## cubic Fe$_2$RuPb (Fm$\bar{3}$m)
LDA results
net spin moment: 1.31 Bohr magnetons per atom

## FeScO3 (R32)
MACE-MPA-0 (machine-learned potential) results
remark: not the ground state; without LO-TO splitting
maximum zone-center phonon frequency (no LO-TO splitting): 596 cm^-1

## monoclinic ZnCd$_3$S$_4$ (Cm), +3% [001] uniaxial strain, lateral dimensions fixed
PBE+D3(BJ) results
strain energy: 5.664 meV per atom
σ (uniaxial, tension positive): 2.516 GPa

## orthorhombic Al$_5$P$_2$As$_3$ (Imm2)
rSCAN results
remark: doubtful
effective mass of electrons: 0.32 mₑ

## γ-GaSe, under biaxial strain of -2% in the (0001) plane
PET-OMAD-S+D3(BJ) (machine-learned potential) results
volume: 22.2 Å³ per atom
experiment: unstrained GaSe (P63/mmc): volume 24.13 Å³/atom (diffraction)

## tetragonal Ba$_2$TiTaO$_6$ (P4/mmm)
revPBE results
remark: doubtful: it includes the strain energy of another functional's geometry
formation enthalpy: -2.85 eV atom⁻¹

## orthorhombic Nb$_2$S$_5$ (Pmm2)
PBEsol results
volume: 22.1 Å³ per atom

## theta-Al$_2$O$_3$ (C2/m), ε_[001] = +1.2%, uniaxial
PBEsol results
maximum distance from Al to its first-shell neighbors: 2.004 Å
average Poisson strain: -0.401 %

## tetragonal SrTi$_2$ZrO$_6$ (P4/mmm)
MACE-MPA-0 (machine-learned potential) results
lowest ω$_{opt}$(Γ) (< 0 if imaginary): -155.3 cm^-1

## monoclinic CaNa$_2$ZrS$_4$ (Pc)
PBEsol results
⟨d⟩ from the Na site to its 5 NNs: 2.779 Å

## W$_2$S$_3$Se, nanosheet
vdW-DF-cx results
calculated electronic band gap: 1.83 eV

## Ge-I
PBE results
Vickers hardness H$_V$ from an empirical formula: 6.676 GPa
speed of sound (longitudinal, polycrystalline): 4.864 km s⁻¹
polycrystalline transverse sound velocity: 2.964 km s⁻¹
Debye temperature derived from elastic moduli: 338.1 K
experiment: microindentation hardness 7.8 GPa, longitudinal speed of sound 5400 m/s, transverse speed of sound 3.18 km/s (298 K, quasi-isotropic), Debye temperature 374 K (compiled low-temperature limit)

## Ti9Nb (P-6m2), at 20 GPa
GFN1-xTB (tight binding) results
volume: 15.4 Å³ per atom

## MgSb2O6 (P42/mnm)
PBEsol results
effective mass of electrons: 0.26 mₑ

## ScIn3O6 (R3)
PBE results
calculated smallest valence-to-conduction band gap at the same k-point: 2.100 eV

## cubic Li$_3$Bi, ε_[111] = -0.75%, uniaxial
GW (G0W0 from PBE) results
calculated electronic band gap: 0.95 eV
experiment: unstrained Li3Bi (Fm-3m): band gap 0.7 eV (thermal gap)

## ZnLi (Pm-3m)
optB86b-vdW results
volume: 14.5 Å³ per atom
experiment: ZnLi (Fd-3m): volume 15.14 Å³/atom (diffraction)

## epsilon-Fe, ε_[11$\bar{2}$0] = +1.5%, uniaxial
PW91 results
remark: doubtful
density of states within about 0.2 eV of the Fermi energy: 1.293 states/eV per atom
average v$_F$: 3.525 10⁵ m/s
strain energy: 3.169 meV per atom
σ (uniaxial, tension positive): 6.488 GPa

## cubic Tb$_3$Al (Pm$\bar{3}$m), ε_[111] = +2%, uniaxial
rSCAN results
net spin moment: 4.95 Bohr magnetons per atom

## monoclinic Ga$_3$AlO$_6$ (Cm)
GLLB-SC results
calculated electronic band gap: 5.23 eV
experiment: Al0.5Ga1.5O3 (alloy, monoclinic beta, C2/m): band gap 5.15 eV (film, XPS energy loss onset)

## wurtzite AlAs (P6$_3$mc)
rSCAN results
remark: without LO-TO splitting
maximum zone-center phonon frequency (no LO-TO splitting): 367 cm^-1
experiment: AlAs (zinc blende, F-43m): highest zone-centre phonon 363 cm⁻¹ (Raman)

## Mo3ReS8 (Imm2), (010) in-plane biaxial strain of +1.5%
GFN1-xTB (tight binding) results
remark: doubtful: it relaxed to a cell whose proportions differ from the given one's by over 8%
density of states within about 0.4 eV of the Fermi energy: 0.231 states/eV per atom
strain energy: 4.339 meV per atom
half-trace of the in-plane stress tensor (compression negative): 2.590 GPa

## tetragonal PbSb$_2$Te$_4$ (I$\bar{4}$m2)
HSE06 results
remark: doubtful: the step to a band edge, which was taken from another method's bands, may not hold here
calculated electronic band gap: 0.00 eV

## tetragonal La$_2$ScAlO$_6$ (P4/mmm), P = 5 GPa
PET-MAD-S 1.6 (machine-learned potential) results
volume: 11.7 Å³ per atom